First-principles data

* Al3SbP2As2 (Fmm2): DFT-PBE (remark: without LO-TO splitting) highest zone-center phonon frequency 422 cm⁻¹
* SnSi7 (Pm), +0.75% biaxial strain in the (100) plane: GFN1-xTB (tight binding) (remark: without LO-TO splitting) highest zone-center phonon frequency 459 cm⁻¹
* MgPbSSe (P3m1): DFT (LDA) (remark: without LO-TO splitting) highest zone-center phonon frequency 333 cm⁻¹
* B2 CoAl (Pm-3m), +2% uniaxial strain along [111], other dimensions held: DFT-PBE (remark: without LO-TO splitting) highest zone-center phonon frequency 325 cm⁻¹
* Cd4SSeTe2 (Pm): Stillinger-Weber (force field) (remark: without LO-TO splitting) highest zone-center phonon frequency 347 cm⁻¹
* Ga3Zn (Pm-3m), on the lattice of Au3Zn: SevenNet-l3i5 (machine-learned potential) (remark: without LO-TO splitting) highest zone-center phonon frequency 125 cm⁻¹
* GeSi3 (Pmn21), (001) biaxial strain, ε = +1.5%: MACE-MPA-0 (machine-learned potential) (remark: without LO-TO splitting) highest zone-center phonon frequency 393 cm⁻¹ [experiment: Si0.75Ge0.25 (diamond-type random alloy, Fd-3m): highest zone-centre phonon = 502 cm⁻¹ (film, 300 K, Raman scattering)]
* half-Heusler TiPtSn: DFT-PBE (remark: without LO-TO splitting) highest zone-center phonon frequency 207 cm⁻¹
* AlCu (P-6m2), (0001) biaxial strain, ε = +1.6%: PBEsol+D3(BJ)-ATM (remark: without LO-TO splitting) highest zone-center phonon frequency 330 cm⁻¹
* chalcopyrite LiInTe2 (I-42d), +4.5% biaxial strain in the (001) plane, other dimensions held: DFT-PBEsol (remark: without LO-TO splitting) highest zone-center phonon frequency 268 cm⁻¹
* wurtzite aluminium nitride: DFT-r2SCAN (remark: without LO-TO splitting) highest zone-center phonon frequency 744 cm⁻¹ [experiment: AlN (F-43m): highest zone-centre phonon = 646 cm⁻¹ (film, infrared spectroscopic ellipsometry)]
* Cd2SeTe (R3m): DFT-PBE (remark: without LO-TO splitting) highest zone-center phonon frequency 164 cm⁻¹
* Al2NP (R3m): PBE+D3(BJ) (remark: without LO-TO splitting) highest zone-center phonon frequency 646 cm⁻¹
* rhombohedral potassium metaniobate (R3m), P = 2 GPa: PW91 (remark: without LO-TO splitting) highest zone-center phonon frequency 573 cm⁻¹ [experiment: KNbO3 (R3m) at ambient pressure: highest zone-centre phonon = 600 cm⁻¹ (A1(TO) frequency)]
* C11b Hf2Cu, (001) biaxial strain, ε = +0.8%: SevenNet-l3i5 (machine-learned potential) (remark: without LO-TO splitting) highest zone-center phonon frequency 151 cm⁻¹
* WSeTe, nanosheet: DFT (LDA) (remark: without LO-TO splitting) highest zone-center phonon frequency 286 cm⁻¹
* rutile germanium(IV) oxide (P42/mnm), -0.8% [100] uniaxial strain: WC (remark: without LO-TO splitting) highest zone-center phonon frequency 811 cm⁻¹ [experiment: unstrained GeO2 (rutile, P42/mnm): highest zone-centre phonon = 870 cm⁻¹ (single crystal, nonpolarized backscattering Raman)]
* Ge3Si (P-6m2), -1% [0001] uniaxial strain: Tersoff (force field) (remark: without LO-TO splitting) highest zone-center phonon frequency 507 cm⁻¹
* ZrSi5N8 (F-43m): GFN1-xTB (tight binding) (remark: without LO-TO splitting) highest zone-center phonon frequency 889 cm⁻¹
* InAlSe3 (R3c): MACE-MPA-0 (machine-learned potential) (remark: without LO-TO splitting) highest zone-center phonon frequency 242 cm⁻¹
* Na2CoGaO4 (C2/m), +0.8% [010] uniaxial strain: DFT-PBEsol (remark: without LO-TO splitting) highest zone-center phonon frequency 563 cm⁻¹
* MoPdGe (P4/nmm): PET-OMAD-S (machine-learned potential) (remark: without LO-TO splitting) highest zone-center phonon frequency 248 cm⁻¹
* ZrTaSiGe (Pmmm): PET-OMAD-S (machine-learned potential) (remark: without LO-TO splitting) highest zone-center phonon frequency 352 cm⁻¹
* BaSrNb2O6 (P4/mmm): MACE-MPA-0 (machine-learned potential) (remark: without LO-TO splitting) highest zone-center phonon frequency 557 cm⁻¹